Calculated properties

Q: What does DFT-r2SCAN give for Rh4Zn3Al in I4/mmm, #139?
A: The crystallographic density D_x is 9.944 g cm⁻³, the average nearest-neighbor distance is 2.575 Å, the cell length a is 4.215 Å, the c lattice constant is 11.93 Å and the average Rh-site bond length (12 nearest neighbors) is 2.712 Å.

Q: What does PET-OMAD-S (machine-learned potential) give for Ti6PtAl2 in P-62m, #189?
A: The cell volume per atom is 16.4 Å³/atom.

Q: What does SCAN0 give for In3GaAl2P6 in P3m1, #156?
A: The calculated lowest direct bandgap is 2.600 eV.

Task: estimate the DFT-HSE06 result for RhIn2 in Cmc2_1, #36 (+3% uniaxial strain along [001]).
Answer: minimum optical phonon frequency ω_min at the Γ point (imaginary modes negative) 33.40 1/cm

Q: What does DFT-HSE06 give for WPt3Cu2 in P4/mmm, #123?
A: The cell volume per atom is 14.1 Å³/atom.

Q: What does DFT-HSE06 give for Mo3Rh5 in Amm2, #38?
A: The heat of formation is -0.26 eV per atom.

Task: estimate the PET-OMat-S+D3(BJ) (machine-learned potential) result for CaNa2S2 in P-3m1, #164.
Answer: cell volume per atom 22.0 Å³/atom

When BaCu2O2 (I41/amd) at ambient pressure is measured, the volume is 16.48 Å³/atom (diffraction).
Q: What does DFT-PBEsol give for BaCu2O2 in I41/amd (at 6 GPa)?
A: The cell volume per atom is 15.0 Å³/atom.

Q: What does PET-MAD-S 1.6 (machine-learned potential) give for HfCuGaAl in Pmmm, #47?
A: The compression modulus is 111 GPa.

Task: estimate the DFT-HSE06 result for Co6Zn3Si2Ge in Cmmm, #65.
Answer: isotropic aggregate V_P 6.226 km s⁻¹, polycrystalline transverse sound velocity 3.349 km s⁻¹ and θ_D^el 500.6 K

Task: estimate the DFT-PBEsol result for CMo2 in P-3m1.
Answer: cell volume per atom 12.3 Å³/atom

Q: What does DFT-HSE06 give for ScZrRu2 in P4/mmm, #123?
A: The compression modulus is 178 GPa.

Task: estimate the DFT-PBEsol result for ScZrV2As2 in I4mm, #107 (remark: without LO-TO splitting).
Answer: highest Γ-point phonon frequency 310 1/cm

Measurements on unstrained SnS (Pnma) find a band gap of 1.08 eV (300 K, optical absorption).
Q: What does WC give for orthorhombic SnS in Pnma, #62 (-3% biaxial strain in the (001) plane)?
A: The calculated band-gap energy is 0.79 eV.

Q: What does DFT-PBEsol give for WMoRh2 in P4/mmm?
A: The minimum optical phonon frequency ω_min at the Γ point (imaginary modes negative) is 127.2 1/cm, the ab-plane electron-phonon resistivity at 300 K is 6.686 μΩ-cm, the c-axis electron-phonon resistivity at 300 K is 7.191 μΩ-cm, the total EPC strength λ is 0.336 and the mean free path of electrons at 300 K is 13.15 nm.

When Li2SiF6 (P321) is measured, the formation enthalpy is -704.4 kcal/mol (298 K).
Task: estimate the TM result for Li2SiF6 in P-31m, #162.
Answer: heat of formation -3.20 eV per atom

Q: What does DFT-HSE06 give for CdLaSn in P63/mmc?
A: The compression modulus is 58 GPa.

In experiments on ZnTa2O6 (Pbcn), the static permittivity is 38 (ceramic, microwave frequency).
Task: estimate the DFT-r2SCAN result for ZnTa2O6 in Imm2, #44.
Answer: ε(0) 85.5

Task: estimate the SevenNet-l3i5 (machine-learned potential) result for Rb2KTeH in P4/mmm, #123.
Answer: heat of formation -0.69 eV per atom

Q: What does DFT-PBEsol give for Ag5Sn in P-62m, #189 (+2% biaxial strain in the (0001) plane)?
A: The minimum optical phonon frequency ω_min at the Γ point (imaginary modes negative) is 72.06 1/cm.

Task: estimate the r²SCAN+SOC result for TiMoGe in I4/mmm, #139.
Answer: N(E) within ~0.2 eV of E_F 0.618 states/eV per atom

Q: What does PET-OMAD-S+D3(BJ) (machine-learned potential) give for CsKRbIrH6 in F-43m, #216?
A: The heat of formation is -0.42 eV per atom.

Task: estimate the DFT-PBEsol result for Ti3Zn2CuGa6 in C2/m, #12.
Answer: cell volume per atom 14.4 Å³/atom

Q: What does DFT (LDA) give for Zn2YSnN in P4/mmm (remark: doubtful: it includes the strain energy of another functional's geometry)?
A: The heat of formation is -0.45 eV per atom.